Calculated properties

When LaAl4 (I4/mmm) is measured, the density is 4.08 g/cm³ (tetragonal, X-ray density). LaAl4 (I4/mmm, tetragonal) was studied in DFT (r2SCAN), where its shear modulus equals 29.1 GPa, its Young's modulus equals 77.0 GPa, its Poisson ratio equals 0.32, its density equals 3.86 g/cm³, its hydrostatic bulk modulus equals 72.4 GPa and its universal anisotropy index equals 0.48.
Sr4ZrN4 (P-1) was studied in DFT (r2SCAN), where its shear modulus equals 30.4 GPa, its Young's modulus equals 80.2 GPa, its Poisson ratio equals 0.32, its density equals 4.65 g/cm³, its hydrostatic bulk modulus equals 70.1 GPa and its universal anisotropy index equals 1.5.
Ba5GaRu2O11 (Pnma, orthorhombic) was studied in DFT (r2SCAN), where its volume equals 16.2 Å³/atom.
Na3Ba2US6 (C2/m, monoclinic) was studied in r²SCAN+rVV10, where its energy above hull equals 34 meV/atom, its cohesive energy equals 4.54 eV/atom, its density equals 4.05 g/cm³ and its formation energy with spin-orbit coupling equals -1.853 eV/atom.
Within DFT (r2SCAN), LaPt3In3 (P63/m, hexagonal) is found to have an electrons per atom (filled shells, In 5s) of 1.2, a band centre from the Fermi level (filled shells, In 5s) of -5.98 eV, an electrons per atom (filled shells, In 5p) of 1.9 and a band centre from the Fermi level (filled shells, In 5p) of -3.37 eV.
Ca2PdPt4Sn3 (P-4m2, tetragonal) was studied in DFT (r2SCAN), where its states at the Fermi level per eV per atom of its element (Ca 3d) equals 0.21, its states at the Fermi level per eV per atom of its element (Pd 4d) equals 0.27, its states at the Fermi level per eV per atom of its element (Pt 5d) equals 0.21, its states at the Fermi level per eV per atom of its element (Sn 5s) equals 0.055 and its states at the Fermi level per eV per atom of its element (Sn 5p) equals 0.44.
Within DFT (r2SCAN), BaZnAl3 (I4mm, tetragonal) is found to have a reflectance (450 nm) of 59 %, a reflectance (550 nm) of 57 %, a reflectance (633 nm) of 57 % and a reflectance (650 nm) of 56 %.
Within r²SCAN+rVV10, Cs3PaTe4 (Cmmm) is found to have an elastic constant (C44) of 8.5 GPa, an elastic constant (C55) of 17.5 GPa and an elastic constant (C66) of 10.3 GPa.
Within DFT (r2SCAN), Ba2ZnNbO6 (Fm-3m) is found to have a log moment slope with log volume of 0.68 and a hydrostatic bulk modulus of 124 GPa.
Zr2Nb4Au3C3 (C2/c, monoclinic) was studied in DFT (r2SCAN), where its field gradient Vzz (Zr) equals 4.71 ×10²¹ V/m², its field gradient's asymmetry (Zr) equals 0.31, its quadrupole coupling size (Zr) equals 20.0 MHz and its highest NQR line (Zr) equals 5.91 MHz.
C18H24O2 (P-1) was studied in r²SCAN+rVV10, where its electron mass (at 8° from [110]) equals 1.7 m_e, its electron mass (at 22° from [1−10]) equals 4.6 m_e and its electron mass (at 18° from the normal to the ab plane) equals 7.0 m_e.
As measured, C6H7ClCoN2O3 (P21/c) has a volume of 10.84 Å³/atom (293 K, diffraction). Within r²SCAN+rVV10, C6H7ClCoN2O3 (P21/c, monoclinic) is found to have a volume of 10.1 Å³/atom.
Within DFT (r2SCAN), La3MnFe8 (R3m, rhombohedral) is found to have a volume of 16.7 Å³/atom.
PdAu2Ge4 (P2/m) was studied in DFT (r2SCAN), where its formation energy equals 0.01 eV/atom.
Within r²SCAN+rVV10, AuAlTe2 (P1) is found to have a mean electron effective mass of 0.57 m_e.
Within r²SCAN+U, CrV2O5 (Cc, monoclinic) is found to have a bulk modulus of 214 GPa.